DFT results

When a neutral sodium-site vacancy (V_Na) (4-fold site) in orthorhombic Al1 F7 Mg1 Na2 [Imma] (44-site supercell) is calculated with DFT-PBEsol, the calculated widest gap near the Fermi level is 6.934 eV and the calculated gap between filled and empty levels is 0.000 eV.
When triclinic S3 Se7 Sn3 Zr2 [P1] is calculated with HSE06+D3(BJ), the calculated widest gap near the Fermi level is 0.635 eV and the calculated gap between filled and empty levels is 0.635 eV.
When bromine replacing phosphorus (Br_P) in chalcopyrite magnesium silicon phosphide (sublattice concentration 1/32) is calculated with hybrid DFT (HSE06), the calculated widest gap near the Fermi level is 1.531 eV and the calculated gap between filled and empty levels is 0.396 eV. When undoped MgSiP2 (chalcopyrite, I-42d) is measured, the band gap is 2.34 eV (UV-vis-NIR transmittance).
We ran SCAN on orthorhombic Ca1 Ge2 O5 [Pbam] and found that its calculated widest gap near the Fermi level is 3.672 eV and its calculated gap between filled and empty levels is 3.672 eV.
When Ge5Si7 [Pm] is calculated with DFT (r2SCAN), the calculated widest gap near the Fermi level is 0.572 eV and the calculated gap between filled and empty levels is 0.572 eV.
We ran hybrid DFT (HSE06) on chromium replacing tungsten (Cr_W) (site 4 of 4) in trigonal ordered WS0.5Se1.5 [P3m1] (sublattice concentration 1/12) and found that its calculated widest gap near the Fermi level is 1.243 eV and its calculated gap between filled and empty levels is 1.243 eV.
When gold replacing silicon (Au_Si) in orthorhombic zinc silicon nitride [Pna2_1] (sublattice concentration 1/8) is calculated with HLE16, the calculated widest gap near the Fermi level is 2.114 eV and the calculated gap between filled and empty levels is 0.915 eV.
When iridium replacing titanium (Ir_Ti) in ilmenite-type zinc metatitanate [R-3] (25% Ir-doped) is calculated with DFT (r2SCAN) (remark: doubtful: the cells may be in different spin or electronic states, so their differences needn't come from the stated change), the calculated widest gap near the Fermi level is 1.610 eV and the calculated gap between filled and empty levels is 0.000 eV. Experimentally, undoped ZnTiO3 (R-3) has a band gap of 3.1 eV.
We ran hybrid DFT (HSE06) on monoclinic Pb4 S5 Sn1 [C2/m] and found that its calculated widest gap near the Fermi level is 0.583 eV and its calculated gap between filled and empty levels is 0.583 eV. Experimentally, Pb0.8Sn0.2S (alloy, Pnma) has a band gap of 1.22 eV (295 K, diffuse reflectance).
When tin replacing gallium (Sn_Ga) in orthorhombic perovskite YGaO3 (sublattice concentration 1/8) is calculated with hybrid DFT (HSE06), the calculated widest gap near the Fermi level is 4.853 eV and the calculated gap between filled and empty levels is 0.000 eV.
We ran HISS on barium replacing rubidium (Ba_Rb) in rhombohedral Rb1 S1 Tl1 [R3m] (sublattice concentration 1/12) and found that its calculated widest gap near the Fermi level is 1.554 eV, its calculated gap between filled and empty levels is 0.596 eV, its net spin moment of the cell is 1 μB and its largest spin moment on one atom is 0.072 μB.
When Sn substituting for Pb in K2PbSeTe [P-1] (1 in 6) is calculated with DFT (r2SCAN), the calculated widest gap near the Fermi level is 1.308 eV and the calculated gap between filled and empty levels is 1.308 eV.
When a neutral Se vacancy (site 2 of 3) in HgZn5S3Se3 [Pmm2] (24-atom cell) is calculated with GW (G0W0@PBEsol), the calculated widest gap near the Fermi level is 1.645 eV and the calculated gap between filled and empty levels is 1.645 eV.
We ran r2SCAN+D3(BJ) on an ultrathin sheet of ordered Hf0.75Ti0.25SSe and found that its calculated widest gap near the Fermi level is 0.639 eV and its calculated gap between filled and empty levels is 0.639 eV.
When GeSb2Te4 [R3m] is calculated with DFT-PBEsol, the calculated widest gap near the Fermi level is 0.246 eV and the calculated gap between filled and empty levels is 0.246 eV.
When a neutral selenium-on-sulfur antisite defect (Se_S) in rhombohedral ordered Rb2S0.5Se0.5 [R-3m] (24-site supercell) is calculated with mTASK, the calculated widest gap near the Fermi level is 5.507 eV and the calculated gap between filled and empty levels is 5.507 eV.
When Au substituting for Cd (site 1 of 3) in MgCd3S4 [P3m1] (1 in 12) is calculated with PBE0 (remark: doubtful: a missing or small moment may come from starting with too little spin, or none), the calculated widest gap near the Fermi level is 1.970 eV, the calculated gap between filled and empty levels is 0.000 eV, the net spin moment of the cell is 0.000 μB and the largest spin moment on one atom is 0.000 μB.
When monoclinic As1 Eu1 Rb1 S3 [P2_1/c] is calculated with HISS, the calculated widest gap near the Fermi level is 3.006 eV, the calculated gap between filled and empty levels is 3.006 eV and the largest spin moment on one atom is 6.943 μB. When As1 Eu1 Rb1 S3 (P21/c) is measured, the band gap is 2.0 eV.
When a neutral barium-site vacancy (V_Ba) (site 2 of 2) in rhombohedral Ba2 Bi1 Nb1 O6 [R3] (30-site supercell) is calculated with SCAN+rVV10, the calculated widest gap near the Fermi level is 2.575 eV and the calculated gap between filled and empty levels is 0.000 eV. In the lab, Ba2 Bi1 Nb1 O6 (double perovskite, R-3) shows a band gap of 2.8 eV (film, 300 K, UV-vis-NIR absorption).
We ran r2SCAN+SOC on enargite-type copper selenophosphate and found that its calculated widest gap near the Fermi level is 0.309 eV and its calculated gap between filled and empty levels is 0.309 eV. Experiment gives it a band gap of 1.35 eV (optical band gap).
We ran hybrid DFT (HSE06) on strontium replacing calcium (Sr_Ca) in a sheet of CaHI (calcium hydride iodide) (12.5% Sr-doped) and found that its calculated widest gap near the Fermi level is 4.835 eV and its calculated gap between filled and empty levels is 4.835 eV.
We ran DSH on a neutral antimony-on-iron antisite defect (Sb_Fe) in double perovskite Ca2FeSbO6 (40-site supercell) (remark: not the ground state; doubtful) and found that its calculated widest gap near the Fermi level is 1.862 eV.
We ran HISS on Zn3V2O8 [Cmce] and found that its calculated widest gap near the Fermi level is 5.292 eV and its calculated gap between filled and empty levels is 5.292 eV. Experimentally, it has a band gap of 2.96 eV (powder, UV-vis absorption edge with integrating sphere).
We ran CAM-B3LYP on Na substituting for W in NiWO4 [P2/c] (1 in 4) (remark: not the ground state) and found that its calculated widest gap near the Fermi level is 3.132 eV, its calculated gap between filled and empty levels is 3.132 eV, its net spin moment of the cell is 5 μB and its largest spin moment on one atom is 1.031 μB. Experimentally, NiWO4 (P2/c) has an optical gap of 3.0 eV (from a Tauc plot that assumes an indirect gap, at room temperature, by optical absorption, on a platelet of compacted powder).